Ca2Mg2HfScGe4 (Amm2) by PBEsol → V/N 20.6 Å3/atom
silicon carbide (R-3m) by SevenNet-l3i5 (machine-learned potential) → V/N 11.3 Å3/atom [experimental value: SiC (R3m): volume 10.33 Å³/atom (diffraction)]
W4S3Se5 (P3m1), +2% biaxial strain in the (0001) plane by PET-OMat-S+D3(BJ) (machine-learned potential) → V/N 19.6 Å3/atom
ordered Ge0.2Si0.8 (R3m), +3% uniaxial strain parallel to [0001] by Tersoff (force field) → V/N 20.9 Å3/atom
TaWTe8 (P422) by r²SCAN → V/N 30.1 Å3/atom
rhombohedral Bi (R-3m) by r²SCAN → V/N 36.7 Å3/atom [experimental value: volume 34.99 Å³/atom (4 K, diffraction)]
fluorite titanium dioxide (Fm-3m) by PBEsol → V/N 9.1 Å3/atom [experimental value: TiO2 (P42/mnm): volume 10.40 Å³/atom (diffraction)]
Zr3VC4 (Pm-3m), -1% biaxial strain in the (110) plane by PBEsol → V/N 11.6 Å3/atom
SnSi2O6 (C2) by MACE-MPA-0 (machine-learned potential) → V/N 14.9 Å3/atom
Ge4SSe3 (Pm) by rev-vdW-DF2 → V/N 22.8 Å3/atom
alpha-cristobalite SiO2 (P41212), at 4 GPa by revPBE+D3 → V/N 11.4 Å3/atom [experimental value: SiO2 (P41212) at ambient pressure: volume 14.27 Å³/atom (296 K, diffraction)]
CsCl-type TiRu, biaxial ε_∥ = -1.6%, (110) plane by PBEsol → V/N 13.9 Å3/atom [experimental value: unstrained TiRu (Pm-3m): volume 14.42 Å³/atom (diffraction)]